Within G0W0 from r²SCAN, Rb2S (rubidium sulphide) (space group Pnma) (start: r²SCAN) is found to have a least direct gap by G0W0 from r2SCAN of 4.06 eV and an excess of the least direct gap over the band gap by G0W0 from r2SCAN of 0.00 eV. Nb4CuSi (space group P4/mcc) was studied in r2SCAN meta-GGA, where its resistivity at 300 K of a square wire 8 nm wide in r2SCAN, with any correction for spin-orbit coupling equals 50.8 μΩ cm, its Drude lifetime of the electrons at 300 K equals 6.53 fs, its phonon-limited resistivity at 77 K by Ziman's formula in r2SCAN, with any correction for spin-orbit coupling equals 11.43 μΩ cm, its plasma energy in r2SCAN equals 3.21 eV, its rise of the phonon-limited resistivity with temperature at 300 K in r2SCAN, with any correction for spin-orbit coupling equals 0.362 % per K and its ratio of the highest to the lowest resistivity by direction in r2SCAN, with any correction for spin-orbit coupling equals 2.27. Within r²SCAN+U, the (112) surface plane of scheelite-type sodium cerium molybdate (space group I-4) is found to have a surface energy of 0.58 J/m2. Within HSE06 hybrid DFT, zinc blende indium(III) phosphide is found to have a calculated band gap of 1.42 eV. Experimentally, it has a band gap of 1.34 eV (298 K). Er2Ti2O5S2 (space group I4/mmm) was studied in r2SCAN meta-GGA, where its shear modulus equals 69 GPa and its Young's modulus equals 180 GPa. Within r2SCAN meta-GGA, HgGa4Sb4Te (space group R3m) is found to have a formation energy of -0.22 eV/atom. Within a fit to the RPA's screening (on r²SCAN's bands), chalcopyrite copper gallium telluride is found to have an inverse range of the screening of 1.18 Å⁻¹. Sb2AsS2 (space group C2/m) (carriers: electrons) was studied in HSE06 hybrid DFT, where its electron mass in HSE06, in the lightest direction equals 0.09 mₑ, its electron mass in HSE06, in the heaviest direction equals 1.41 mₑ, its assured density-of-states mass of the electrons in HSE06 equals 0.44 mₑ, its complexity factor of the electrons in HSE06 equals 2.6, its assured complexity factor of the electrons in HSE06 equals 2.6 and its least vertical distance from the electrons' band to the next, near its edge, in HSE06 equals 0.42 eV. olivine-type Mg2SiS4 was studied in r²SCAN with the gap of HSE06, with independent particles, where its film's extinction coefficient k at 193 nm equals 1.15 and its film's refractive index n at 193 nm equals 3.18. Within r²SCAN+rVV10, the (11-20) surface plane of CaMgZnAs2 (space group P3m1) is found to have a surface energy of 0.95 J/m2. TiAg2 (space group P4/nmm) was studied in r2SCAN meta-GGA, where its formation energy equals -0.03 eV/atom. Within r2SCAN meta-GGA, TiV3Zn2C2 (space group P3m1) is found to have a volume of 12.3 Å³/atom. Within r²SCAN+rVV10, CsGdSe4 (space group P4/nbm) is found to have a largest atomic moment of 7.02 μB, a magnetisation of 0.00 T and a lead of parallel spins over the best other order of -3 meV per magnetic atom. Within Boltzmann equation in r²SCAN, ordered Mg0.5Cd0.5GeAs2 (space group I-4) (temperature: 300) is found to have a mean lattice thermal conductivity at 300 K by the Boltzmann equation in r2SCAN of 8.78 W/(m K), a lattice thermal conductivity in its worst direction at 300 K by the Boltzmann equation in r2SCAN of 8.40 W/(m K), a ratio of the best direction's lattice thermal conductivity to the worst's at 300 K by the Boltzmann equation in r2SCAN of 1.07, a mean width of the phonons, as a share of their frequency, at 300 K by the Boltzmann equation in r2SCAN of 0.81 % and a share of the lattice thermal conductivity that is tunnelling between modes at 300 K by the Boltzmann equation in r2SCAN of 0.79 %. Within r2SCAN meta-GGA, half-Heusler NbCoSb (space group F-43m) is found to have a volume of 17.5 Å³/atom. Sb2SeS2 (space group Pnma) was studied in HSE06+D3, where its calculated band gap equals 0.34 eV. Experimentally, Sb2SeS2 (alloy, Pnma) has a band gap of 1.42 eV (film, optical transmission). Within r²SCANh, Tl2Cu2ZrTe4 (space group C2/m) is found to have a formation energy of -0.58 eV/atom. Within HSE06+D3, InSbSe3 (space group Pnma) is found to have a volume of 25.5 Å³/atom. Within HSE06 hybrid DFT, Li2MoO4 (space group R-3) is found to have a calculated least direct gap of 6.00 eV. K2HgSnSe4 (space group I-42m) was studied in Boltzmann equation in the hybrid HSE06, where its share of the lattice thermal conductivity that is tunnelling between modes at 300 K by the Boltzmann equation in HSE06 equals 17.72 %, its ratio of the best direction's lattice thermal conductivity to the worst's at 300 K by the Boltzmann equation in HSE06 equals 3.36, its lattice thermal conductivity in its worst direction at 300 K by the Boltzmann equation in HSE06 equals 0.37 W/(m K), its mean width of the phonons, as a share of their frequency, at 300 K by the Boltzmann equation in HSE06 equals 7.14 % and its mean lattice thermal conductivity in HSE06 at 300 K equals 0.70 W/(m K). AgCuInGaTe4 (space group I-4) was studied in Boltzmann equation in the hybrid HSE06, where its share of the lattice thermal conductivity that is tunnelling between modes at 300 K by the Boltzmann equation in HSE06 equals 2.06 %, its ratio of the best direction's lattice thermal conductivity to the worst's at 300 K by the Boltzmann equation in HSE06 equals 1.00, its lattice thermal conductivity in its worst direction at 300 K by the Boltzmann equation in HSE06 equals 3.80 W/(m K), its mean width of the phonons, as a share of their frequency, at 300 K by the Boltzmann equation in HSE06 equals 2.04 % and its mean lattice thermal conductivity in HSE06 at 300 K equals 3.8 W/(m K). Within PBE0, of the electrons alone, at long wavelengths, Li2PbHfF8 (space group I-4) is found to have a birefringence of 0.046 and a refractive index of 1.557. Within r2SCAN meta-GGA, the (110) surface plane of 3C-gallium(III) phosphide is found to have a surface energy of 0.91 J/m2. In experiments on the (110) surface of GaP (F-43m), the surface energy is 1.9 J/m² (zinc-blende, (110) face). TiMo3 (space group Immm) was studied in r2SCAN meta-GGA, where its formation energy equals -0.14 eV/atom.